Calculated properties

- elemental silicon (C2/m): r²SCAN volume per atom 21.0 Å³ per atom; vs lab value: Si (Fd-3m): volume 20.02 Å³/atom (298 K, diffraction)
- B2 AlRe: CHGNet 0.3.0 (machine-learned potential) GH 27.39 GPa, Young's modulus E in the Hill approximation 78.54 GPa, elastic stiffness constant C11 208.2 GPa, elastic stiffness constant C12 192.7 GPa, elastic stiffness constant C44 59.15 GPa, VRH Poisson's ratio 0.434
- intermetallic Ti3Co2Cu (P4/mmm): LDA (VWN) N(E) within ~0.2 eV of EF 1.216 states/eV per atom
- Al5GaP4Sb2 (Cm): GGA-PBEsol computed smallest direct gap 0.615 eV
- La2AgAuSn4 (Amm2): PET-OMat-S (machine-learned potential) lowest ω_opt(Γ) (< 0 if imaginary) 20.39 cm^-1
- intermetallic Ag2Zn5Al (Pbam): r²SCAN longest Zn bond length in the first coordination shell 2.835 Å
- h-zirconium ruthenium phosphide (P-62m), +1% biaxial strain in the (11-20) plane, other dimensions held: LAK (remark: doubtful: the average over energy may be far from the value at the Fermi level itself, and can even change the other way) N(E) within ~0.2 eV of EF 0.597 states/eV per atom
- Ge3C2 (I-4m2), at 2 GPa: rev-vdW-DF2 computed electronic band gap 0.00 eV
- intermetallic FeCo3Al2 (P4/mmm), +0.5% uniaxial strain along [001]: MACE-MPA-0 (machine-learned potential) E(ε) − E(0) 0.168 meV atom⁻¹, stress along the uniaxial loading direction (positive for tension) 0.927 GPa
- barium cobalt zinc nitride Ba2CoZnN2 (Pmmm): HSE N(E) within ~0.4 eV of EF 0.194 states/eV per atom, maximum site-projected spin moment 1.783 μB
- yttrium oxide bromide (P4/nmm): r2SCAN+D3(BJ) volume per atom 20.1 Å³ per atom
- ordered GeS0.25Se0.25Te0.5 (I-42m): LDA enthalpy of formation 0.15 eV/atom